Calculated properties

Within r2SCAN, NiPdGe₂ (space group P2₁/m) is found to have a N(E) within ~0.2 eV of EF of 0.273 states/eV per atom.

Within r2SCAN, ScMnGe (space group I4/mmm) is found to have a N(E) within ~0.2 eV of EF of 0.822 states/eV per atom, a spin polarization near the Fermi level of -30.00 %, a G_Hill of 62.99 GPa, a Young's modulus (Voigt–Reuss–Hill average) of 150.5 GPa, a largest single-site spin moment (m_max) of 3.895 μB and a ΔE (vs. P6̄2m phase) of 40.89 meV per atom.

Au₅In₄Bi (space group P3m1) was studied in BEEF-vdW, where its N(E) within ~0.2 eV of EF equals 0.401 states/eV per atom.

CuAlOSe (space group P4/nmm) (under 0.5 GPa pressure) was studied in rev-vdW-DF2, where its N(E) within ~0.2 eV of EF equals 0.254 states/eV per atom.

Within r2SCAN, TiAu2Al (space group P4/mmm) is found to have a N(E) within ~0.2 eV of EF of 0.491 states/eV per atom, an average vF of 5.959 10⁵ m/s, a spin polarization near the Fermi level of 19.03 % and a largest single-site spin moment (m_max) of 0.928 μB.

TaNbPd₆ (space group P6̄m2) ((112̄0)-plane biaxial strain: -2%) was studied in HSEsol+SOC, where its N(E) within ~0.2 eV of EF equals 0.388 states/eV per atom.

TaCo₂Al (space group Fm3̄m) ((110)-plane biaxial strain: +1%) was studied in PBEsol, where its N(E) within ~0.2 eV of EF equals 0.454 states/eV per atom, its average vF equals 2.802 10⁵ m/s, its spin polarization near the Fermi level equals 13.38 %, its largest single-site spin moment (m_max) equals 0.980 μB, its MAE per atom (> 0 for easy axis) equals -0.022 meV per atom and its magnetocrystalline anisotropy energy density (positive for an easy axis) equals -0.278 MJ/m³. In experiments on unstrained TaCo2Al (Fm-3m), the ordered moment is 0.75 μB (for Co).

Within PBEsol+U+SOC, CaPd₅ (space group F4̄3m) (same cell size and shape as SrPd₅) is found to have a N(E) within ~0.2 eV of EF of 0.750 states/eV per atom.

Within r2SCAN, HfTaNbWC₄ (space group Cm) is found to have a N(E) within ~0.2 eV of EF of 0.297 states/eV per atom.

Within PBEsol, FeCoNi2 (space group I4/mmm) is found to have a N(E) within ~0.2 eV of EF of 0.661 states/eV per atom, an average vF of 3.445 10⁵ m/s, a spin polarization near the Fermi level of -54.41 % and a largest single-site spin moment (m_max) of 2.698 μB.

SiTe₂ (space group I4/mcm) (under 1.5 GPa pressure) was studied in SCAN, where its N(E) within ~0.2 eV of EF equals 0.344 states/eV per atom.

Co₅Pd₄Ni (space group P3m1) (uniaxially strained by +1% along [11̄00]) was studied in PBEsol (remark: doubtful), where its N(E) within ~0.2 eV of EF equals 1.001 states/eV per atom, its spin polarization near the Fermi level equals -67.93 % and its strain energy per atom equals 0.996 meV per atom.